Simulation summary

EuGa2O(BO3)2 (space group C2) by HSE06 → calculated smallest direct gap 2.03 eV
La4PtSe3 (space group Cmmm) by HSE06 → calculated Eg 0.0 eV
Fr2AgCuF6 (space group I4/mmm) by HSE06 → calculated Eg 1.9 eV
Cu2Au4Zn5 (space group P2/m) by r2SCAN → hyperbolic window width 0.00 eV, avg. Im ε_inter for λ from 800 to 2500 nm 31
YCuSe2 (space group Pnma) by r2SCAN → ΔE(VB1–VB2) 0.00 eV
Ti3TaIn2 (space group P4/mmm) by r2SCAN → stiffness matrix element C11 156 GPa, stiffness matrix element C12 107 GPa, stiffness matrix element C13 85.9 GPa, stiffness matrix element C33 138 GPa, stiffness matrix element C44 90.4 GPa, stiffness matrix element C66 75.8 GPa
ScGaS2 (space group P63/mmc) by r²SCAN shifted to the HSE06 gap → long-wavelength index of refraction 2.89, electronic dielectric constant 8.35, n(589 nm) 3.19, Δn(λ → ∞) 0.168, birefringence at 589 nm 0.239, direct absorption onset at α = 1 μm⁻¹ 2.63 eV
Na2CuCrF7 (space group Pnma) by r²SCAN+U shifted to the HSE06 gap → direct absorption onset at α = 1 μm⁻¹ 4.33 eV, calculated E_onset − Eg 0.00 eV, direct absorption onset at α = 10 μm⁻¹ 5.44 eV, α_direct at λ = 589 nm 0.00 per μm, ideal solar conversion efficiency of a 0.5 micron thick PV cell without phonon-assisted absorption 0.0 %
Ti6V2Mo (space group P-1) by r2SCAN → density of states at the Fermi level 1.08 per eV per atom
heterosite iron phosphate by r²SCAN+U → dE_g/dP -14.1 meV/GPa, calculated ∂Eg/∂(ln V) 0.85 eV, relative change in magnetic moment per unit volumetric strain, (dM/M)/(dV/V) 0.04, modulus of hydrostatic compression 60.3 GPa; vs lab value: FePO4 (P3121): bulk modulus 24.2 GPa (high-pressure neutron powder diffraction)
Na4OsH6 (space group R-3c) by r²SCAN + spin-orbit coupling → SOC-induced valence-band spin splitting 0.00 meV, linear-in-k valence-band spin-splitting parameter 0.00 eV Å, conduction band spin-splitting energy 0.00 meV, CB spin-splitting coefficient α 0.00 eV Å
YAuZn (space group P63/mmc) by r2SCAN → Im ε_inter at ħω = 3 eV 5.8, Im ε_inter at ħω = 5 eV 7.1
ZrCrGe (space group Pnma) by r2SCAN → nearest-neighbour Cr–Ge distance 2.57 Å, nearest-neighbour Zr–Ge distance 2.76 Å
CaLaMgNbO6 (space group Cm) by r2SCAN → hole effective mass at 13° from the a* axis 5.1 mₑ, effective mass of holes in the plane normal to that direction 2.8 mₑ
Na2CdFeCl6 (space group P1) by r²SCAN+U shifted to the HSE06 gap → long-wavelength index of refraction 1.77, electronic dielectric constant 3.14, n(589 nm) 1.81, Δn(λ → ∞) 0.010, birefringence at 589 nm 0.012, Abbe number 30
K5Na3Cl8 (space group R-3m) by r²SCAN+rVV10 → mh (∥ ab) 3.7 mₑ, effective mass of holes in the c direction 3.7 mₑ